Compound	Space group	System	Functional	Remark	Result	lab value
NaBiSn2O6	R3	-	GGA-PBEsol	-	elastic Debye temperature 419.2 K	-
Nb<sub>5</sub>TaZr<sub>2</sub>N<sub>5</sub>	Pmm2	-	r²SCAN	-	density of states within about 0.4 eV of the Fermi level 0.551 states/eV per atom	-
Al<sub>2</sub>ScInO<sub>6</sub>	R3	-	GGA-PBE	doubtful: it includes the strain energy of another functional's geometry	energy of mixing from InSc3O6 and InAl3O6 in the R3 structure 9.189 meV/atom	-
Zn<sub>6</sub>S<sub>4</sub>TeSe	R3	point defect Ag<sub>Zn</sub> (next to 3 S and 1 Te), 1-in-12 replacement	GGA-PBEsol	-	computed widest gap near the Fermi level 1.375 eV; computed gap between filled and empty levels 0.000 eV	-
tetragonal tungsten disilicide	I4/mmm	-	r²SCAN	doubtful: it includes the strain energy of another functional's geometry	formation energy -0.30 eV per atom	formation enthalpy = -91.8 kJ/mol
silica	Pna2<sub>1</sub>	neutral point defect Vac<sub>O</sub> (site 1 of 2), Si-rich environment, 24 atoms per supercell	SevenNet-0 (machine-learned potential)	-	formation energy 0.94 eV	-
ZnCdMg<sub>2</sub>O<sub>4</sub>	P3m1	-	GGA-PBEsol	-	formation energy -1.92 eV per atom	-
K2RbCl3	I4/mmm, #139	-	PET-MAD-S 1.6+D3(BJ) (machine-learned potential)	-	volume 32.0 Å³ per atom	-
ReMo<sub>2</sub>S<sub>3</sub>Se<sub>3</sub>	Cm	two-dimensional crystal, 1 layer thick	rev-vdW-DF2	-	formation energy -0.57 eV per atom	-
yttrium tantalate	P2<sub>1</sub>/c	-	GGA-PBEsol	-	formation energy -3.30 eV per atom	YTaO4 (M' monoclinic, P2/c): formation enthalpy = -2067 kJ/mol (powder, 298 K, oxide melt solution calorimetry with literature oxide enthalpies)
1T-TiSe2	P-3m1	-	DFT-LDA	-	density of states within about 0.2 eV of the Fermi level 0.326 states/eV per atom; mean Fermi velocity 4.252 10⁵ m/s	-
zirconium silicon sulfide	P4/nmm	neutral point defect S<sub>i</sub>, -2.4% biaxial (001) strain, 24-atom supercell, elemental reference states	PET-MAD-S 1.6 (machine-learned potential)	-	formation energy 4.82 eV	-
tetragonal zircon bismuth vanadate (110) surface	-	5.2 Å thick	r2SCAN+rVV10	-	ionization energy 8.04 eV	-
CuPt-ordered GaInSb<sub>2</sub> (11-20) surface	-	9.1 Å thick	SCAN	doubtful: it includes the strain energy of another functional's geometry	surface energy 0.47 J/m²	-
Bi<sub>2</sub>Li (010) surface	Cmcm	22.9 Å thick	GGA-PBEsol	-	surface energy 0.53 J/m²	-
rutile GeO2	P42/mnm	-	HSE06@PBE	-	computed band gap 2.96 eV	optical gap = 5.35 eV (rutile, direct-allowed transition)
IrRe<sub>3</sub> (100) surface	I4/mmm	5.8 Å thick	GGA-PBEsol	-	density of states within about 0.2 eV of the Fermi level 1.315 states/eV per atom	-
SnTi<sub>3</sub>Se<sub>8</sub>	P-3m1	two-dimensional crystal, 2-layer	DFT-LDA	doubtful	density of states within about 0.2 eV of the Fermi level 0.248 states/eV per atom	-
barium monogermanide	Cmcm	point defect Cs<sub>Ba</sub>, 1-in-16 replacement	DFT-LDA	-	lattice constant a 4.957 Å; lattice constant b 11.87 Å; lattice constant c 4.165 Å; mean distance from the doped site to its 15 nearest neighbours 3.809 Å; change in volume per atom 0.780 %	-
Ca2SbCl	P3m1	-	GGA-PBEsol	-	lattice constant a 4.578 Å; lattice constant c 7.298 Å; density 2.976 g/cm³; mean distance to the nearest neighbour 2.869 Å; shortest distance between two atoms 2.717 Å	-
Sn<sub>3</sub>C<sub>2</sub>Ge	I-4m2	neutral point defect Vac<sub>C</sub>, 30 atoms/cell	DFT-LDA	-	density of states within about 0.4 eV of the Fermi level 0.263 states/eV per atom	-
β-strontium disilicide	-	neutral point defect Vac<sub>Sr</sub>, 30 atoms/cell	GGA-PBE	-	density of states within about 0.4 eV of the Fermi level 0.368 states/eV per atom	-
tin dioxide (0001) surface	P3<sub>2</sub>21	8.4 Å thick	GGA-PBE	doubtful: it includes the strain energy of another functional's geometry	surface energy 0.69 J/m²	-
lithium hydroxide	P4/nmm	two-dimensional crystal, 1 layer thick	r2SCAN+D4	-	electron affinity 0.71 eV	-
B31 nickel monosilicide (100) surface	-	5.1 Å thick	GGA-PBEsol	-	mean distance to the nearest neighbour 2.264 Å; distance between the film's outermost nuclei 4.191 Å; shortest distance between two atoms 2.248 Å	-
SnGe<sub>3</sub>Se<sub>4</sub>	Pm-3m	-	DFT-LDA	doubtful: the cell and its end members may not have kept one structure	energy of mixing from SnSe and GeSe in the Fm-3m structure 26.89 meV/atom	-
NiCoFe<sub>2</sub>	Pmma	-	MACE-MPA-0 (machine-learned potential)	-	formation energy 0.00 eV per atom	-
double perovskite LiBa2ReO6	Fm-3m	-	WC	doubtful: it includes the strain energy of another functional's geometry	formation energy -2.44 eV per atom	-
α-tin selenide	Pnma	-	rev-vdW-DF2	doubtful: differences from other cells or methods may come from unequal k-meshes, smearings or other settings	hole mass (harmonic mean over directions) 0.263 m_e	hole mass = 0.15 m_e (orthorhombic, density-of-states)
Ag<sub>2</sub>Sc (110) surface	I4/mmm	5.0 Å thick	GGA-PBE	-	density of states within about 0.2 eV of the Fermi level 0.942 states/eV per atom	-
Ni<sub>2</sub>Fe<sub>3</sub>	P4/mmm	point defect Co<sub>Fe</sub> (site 3 of 4), 16.7% Co substitution	GGA-PBEsol	-	lattice constant a 2.436 Å; lattice constant c 18.12 Å; mean distance from the doped site to its 12 nearest neighbours 2.450 Å; change in volume per atom -0.440 %	-
AlScY<sub>2</sub>O<sub>6</sub>	R3	-	GGA-PBEsol	-	volume 12.0 Å³ per atom	-